First-principles data

Compound, Symmetry, System, measured, Theory, Remark, Result
rhombohedral LaAlSc2O6, "R32, rhombohedral", -, -, GGA-PBEsol, -, computed energy gap 3.5 eV
triclinic RbCdGeAs2, "P-1, triclinic", "uniaxial ε_[100] = -3.6%, ε⊥ = 0", -, PET-MAD-S 1.6 (machine-learned potential), -, strain energy per atom 4.482 meV per atom; uniaxial normal stress (compression negative) -1.467 GPa
tetragonal Pt2TiCu9, "P4/mmm, tetragonal", -, -, optB86b-vdW, doubtful: it includes the strain energy of another functional's geometry, enthalpy of formation -0.1 eV per atom
LuAu2In, Fm-3m, +1.5% biaxial strain in the (001) plane, unstrained LuAu2In (Fm-3m): volume 19.84 Å³/atom (diffraction), GGA-PBE, -, mean atomic volume 21 Å³ per atom